- InGa3Al2Sb6 (space group Cm): hybrid DFT (HSE06) theoretical energy gap 0.80 eV
- trigonal BaSi2, +1.5% biaxial strain in the (10-10) plane, other dimensions held: SevenNet-0 (machine-learned potential) energy relative to the unstrained structure 3.168 meV per atom, mean in-plane stress (negative in compression) 1.282 GPa
- Tl2ZrBr6 (space group R-3): M08-HX theoretical energy gap 5.98 eV
- YPdCd4 (space group F-43m): DFT (PBEsol) formation energy per atom -0.20 eV/atom
- Ti2AuNi3Al2 (space group P-4m2): DFT-LDA cell volume per atom 13.0 Å^3/atom
- MgZnSeTe (space group Cc): PBEsol+D3(BJ) electron band mass 0.13 mₑ
- WMoRu4Ag2 (space group Amm2): DFT (PBEsol) lowest zone-center optical phonon frequency (negative if imaginary) 68.05 cm-1, λ 0.636, electron mean free path (EMFP) at room temperature 2.321 nm
- Sr3Al2As3P (space group C2), +2.4% uniaxial strain along [100]: hybrid DFT (HSE06) cell length a 13.82 Å, lattice parameter b 10.37 Å, c-axis length 6.724 Å, density 3.948 g/cm3, average nearest-neighbor distance 2.650 Å, shortest As nearest-neighbour distance 2.468 Å
- hexagonal-diamond Ge (space group P63/mmc), -1% uniaxial strain along [1-100]: DFT (r2SCAN) energy relative to the unstrained structure 1.039 meV per atom, stress along the uniaxial loading direction (positive for tension) -1.463 GPa
- InGaPSb (space group Pmm2), +3% uniaxial strain along [100], other dimensions held: hybrid DFT (HSE06) theoretical minimum direct band gap 0.511 eV, energy relative to the unstrained structure 7.876 meV per atom, stress along the uniaxial loading direction (positive for tension) 3.022 GPa
- VSe (space group P63/mmc): DFT (r2SCAN) (remark: not the ground state) lowest zone-center optical phonon frequency (negative if imaginary) 149.6 cm-1
- La2LuAlS6 (space group R3): DFT (PBEsol) formation energy per atom -1.85 eV/atom
- BaPbLu4O8 (space group Amm2), +3% biaxial strain in the (001) plane: DFT (PBEsol) energy relative to the unstrained structure 16.80 meV per atom, mean in-plane stress (negative in compression) 5.983 GPa
- TaCo2In (space group Fm-3m): HSE12s (remark: doubtful) cell volume per atom 15.3 Å^3/atom
- Zn7Rh (space group Fm-3m): DFT (PBEsol) room-temperature resistivity 13.4 micro-ohm cm
- Cs2TaOCl5 (space group I4mm): DFT (PBEsol) electron band mass 1.50 mₑ
- HfGe2 (space group Fddd): DFT (PBEsol) cell volume per atom 17.2 Å^3/atom; vs expt.: HfGe2 (Cmcm): volume = 18.03 Å³/atom (diffraction)
- Lu2N (space group P-3m1): MS-B86bl electronic density of states near the Fermi level (within about 0.2 eV) 0.900 states/eV per atom, mean carrier speed at the Fermi energy 2.763 10⁵ m/s
- Pt6SnPb5 (space group R32), -2.25% biaxial strain in the (0001) plane: OFR2 theoretical energy gap 0.00 eV
- SrCaF4 (space group P4/mmm): DFT (PBEsol) cell volume per atom 14.6 Å^3/atom
- CaBeF4 (space group I41/a), +5.4% shear strain between [110] and [001]: optPBE-vdW theoretical minimum direct band gap 8.074 eV
- AlNbO4 (space group P2/c): DFT (r2SCAN) (remark: doubtful) hole effective mass (harmonic mean over directions) 2.019 mₑ
- TiAgAl (space group P63/mmc): MACE-MPA-0 (machine-learned potential) incompressibility 93 GPa
- Zr3Zn (space group Pm-3m): WC lowest zone-center optical phonon frequency (negative if imaginary) 166.6 cm-1